| crystal | symmetry | method | result | experiment |
|---|---|---|---|---|
| monoclinic CaC$_{2}$-III | - | LDA | volume per atom 15.1 Å^3/atom | CaC2 (P-1): volume = 16.32 Å³/atom (diffraction) |
| HfWTi$_{2}$Si$_{4}$ | Pm, #6 | AM05 | calculated E$_{gap}$ 0.00 eV | - |